Calculated properties

We ran RPBE on WC-type niobium nitride ((0001) in-plane biaxial strain of -4.5%) and found that its cell volume per atom is 10 A^3/atom. Experimentally, unstrained NbN (P-6m2) has a volume of 10.44 Å³/atom (diffraction).